formula	symmetry	experiment	theory	volume per atom [Å³ per atom]
CaFePH	P4/nmm	-	DFT-r2SCAN	14.7
MgBe(BH4)4	P-4	-	r2SCAN+rVV10	7.1
LuNiSn	Pnma	-	DFT-PBE	19.6
Sc2ZrGe2	P4/mbm	-	DFT-r2SCAN	19.9
GeH2Br2	C2/c	-	rev-vdW-DF2	24.8
Mn2O3(OH)	P2_1	-	r2SCAN+U+rVV10	8.7
CsCuHg2I6	P21	-	r2SCAN+rVV10	39.5
Na2MgSiO4	Pc	volume 12.65 Å³/atom (diffraction)	DFT-r2SCAN	12.6
Mn2InAsTe	I4mm	-	DFT-r2SCAN	26.2
HgTh2N2S2	C2/m	-	r2SCAN+rVV10	20.4
Ni7Ga2O10	P-3m1	-	r2SCAN+U	9.9
KLu2AuO4	P-6m2	-	r2SCAN+rVV10	15.2